Formula  Space group  Case  Theory  Remark  Result  experiment
rhombohedral CaScSeS  R3m, no. 160  -  SevenNet-0 (machine-learned potential)  -  lowest optical phonon at the zone centre (negative if imaginary) 139.4 cm⁻¹  -
tetragonal Gd3S2F4  I4/mmm, no. 139  +1.5% [001] uniaxial strain  PET-OMat-S (machine-learned potential)  -  energy relative to the unstrained cell 1.335 meV/atom; uniaxial stress, positive in tension 1.667 GPa  -
monoclinic Cd2SnS3  C2/m, no. 12  C2/m-ordered  DFT (PBEsol)  -  volume 21.0 Å³ per atom  -
orthorhombic RhAsS  Pmn21, no. 31  at the lattice parameters of CoAsS  DFT (r2SCAN)  -  onset of strong absorption (10 per μm) 1.731 eV; reflectance at 589 nm 43.50 %; refractive index at 589 nm 4.643; extinction coefficient at 589 nm 1.012; refractive index at 193 nm 2.139; extinction coefficient at 193 nm 2.301  -
orthorhombic Na2Zn3Cd5P2As4  Fmm2, no. 42  -  DFT (PBEsol)  -  formation energy -0.11 eV per atom  -
K5AgO2Se  P4/mmm  +2% uniaxial strain along [001]  DFT (r2SCAN)  -  volume 28.6 Å³ per atom  -
CuAu-ordered CuInS2  P-4m2  +1% uniaxial strain along [110], other dimensions held  DFT (PBEsol)  -  energy relative to the unstrained cell 0.468 meV/atom; uniaxial stress, positive in tension 0.934 GPa  -
cubic MnAgCuAl  F-43m, no. 216  -  MACE-MPA-0 (machine-learned potential)  without LO-TO splitting  highest zone-center phonon frequency 241 cm⁻¹  -
monoclinic ZrTaSnSe6  Cm, no. 8  -  r2SCAN+rVV10  -  density of states within about 0.2 eV of the Fermi level 0.238 states/eV per atom; shear modulus (Hill average) 22.71 GPa; Young's modulus (Hill average) 55.85 GPa; Poisson's ratio (Hill average) 0.230  -
γ′-Pt3Al  -  (111)-plane biaxial strain: -2%  hybrid DFT (HSE06)  -  calculated band gap 0.00 eV  -
trigonal Cd2Hg2STe3  P3m1, no. 156  (0001)-plane biaxial strain: -1%  Stillinger-Weber (force field)  -  energy relative to the unstrained cell 1.701 meV/atom; mean in-plane stress, positive in tension -0.873 GPa  -
tetragonal Hf2OBr5  I4/mmm, no. 139  -  DFT (r2SCAN)  -  volume 31.8 Å³ per atom  -
tetragonal Pt6CuSb  P4/mmm, no. 123  P4/mmm ordered phase, 33% dissimilar pairs  hybrid DFT (HSE06)  doubtful: it includes the strain energy of another functional's geometry  energy relative to the Fm-3m order 10.54 meV/atom  -
HfZr2Se6  P-31c  +2% biaxial strain in the (0001) plane, other dimensions held  GLLB-SC  -  hole mass (harmonic mean over directions) 0.651 m_e  -
rhombohedral Sc4PtNi2Sn  R-3m, no. 166  at the lattice parameters of Sc4PtNi2Ga  DFT (PBEsol)  -  density of states within about 0.2 eV of the Fermi level 0.703 states/eV per atom; shear modulus (Hill average) 39.24 GPa; Young's modulus (Hill average) 107.7 GPa; elastic constant C11 198.1 GPa; elastic constant C12 123.8 GPa; elastic constant C13 102.4 GPa  -
trigonal In4NP2As  P3m1, no. 156  -  MACE-MPA-0 (machine-learned potential)  -  formation energy -0.05 eV per atom  -
trigonal TiPt2SSe5  P3m1, no. 156  (0001)-plane biaxial strain: +1%  GFN1-xTB (tight binding)  doubtful: it relaxed to a cell whose proportions differ from the given one's by over 8%  density of states within about 0.2 eV of the Fermi level 1.194 states/eV per atom; energy relative to the unstrained cell 1.130 meV/atom; mean in-plane stress, positive in tension 0.974 GPa  -
Y2Sb  P4/nmm  -  SCAN  doubtful: it includes the strain energy of another functional's geometry  formation energy -0.93 eV per atom  -
CdCr2GeO6  R3  -  DFT (PBEsol)  -  lowest optical phonon at the zone centre (negative if imaginary) 112.6 cm⁻¹  -
Sn3SeTe2  I4/mmm  -  PET-OMAD-S (machine-learned potential)  -  volume 29.5 Å³ per atom  -
tetragonal HfZr2Ag  P4/mmm, no. 123  -  OFR2  -  formation energy -0.08 eV per atom  -
hexagonal VSe  P63/mmc, no. 194  +2% equibiaxial strain in (0001), other strain components zero  PET-OMat-S (machine-learned potential)  not the ground state  energy relative to the unstrained cell 7.281 meV/atom; mean in-plane stress, positive in tension 3.014 GPa  -
tetragonal BaLa2MnS5  I4/mcm, no. 140  spin polarisation off  DFT (PBEsol)  -  volume 22.3 Å³ per atom  BaLa2MnS5 (I4/mcm): volume = 24.40 Å³/atom (diffraction)
rhombohedral Ga2TeS  R3m, no. 160  -3% [1-100] uniaxial strain  PBEsol+D3(BJ)  -  energy relative to the unstrained cell 5.736 meV/atom; uniaxial stress, positive in tension -2.459 GPa  -
trigonal Na2SrSe2  P-3m1, no. 164  (11-20)-plane biaxial strain: -2%  r2SCAN0  -  calculated band gap 4.40 eV  -
CaAs  P63/mmc  started as NiAs type  PET-MAD-S 1.6 (machine-learned potential)  -  volume 26.3 Å³ per atom  CaAs (P-62m): volume = 26.39 Å³/atom (diffraction)
monoclinic SrCaSe4  C2/m, no. 12  -  MACE-MPA-0 (machine-learned potential)  -  formation energy -1.27 eV per atom  -
orthorhombic BaCuGa2  Cmcm, no. 63  -  DFT (PBEsol)  -  formation energy -0.38 eV per atom  -
trigonal PdCu4In3  P3m1, no. 156  -  PBEsol+DMFT  -  largest lasting moment of a d shell in the paramagnet 0.014 μB; largest instantaneous moment of a d shell 0.564 μB; mass enhancement of the quasiparticles 1.003  -
tetragonal Mn2IrZn2PtAl2  P-4m2, no. 115  -  DFT-LDA  doubtful: it includes the strain energy of another functional's geometry  formation energy -0.32 eV per atom  -
kyanite (Al2SiO5)  P-1, no. 2  (001)-plane biaxial strain: -1%  DFT (PBEsol)  doubtful: a label or description may not fit the structure that was computed  hole mass (harmonic mean over directions) 2.297 m_e; energy relative to the unstrained cell 2.411 meV/atom; mean in-plane stress, positive in tension -3.855 GPa  -
monoclinic Sc2AlNbO7  C2/m, no. 12  C2/m ordered phase, 100% dissimilar pairs  HSE12  doubtful: it includes the strain energy of another functional's geometry  energy relative to the Cm order 8.524 meV/atom  -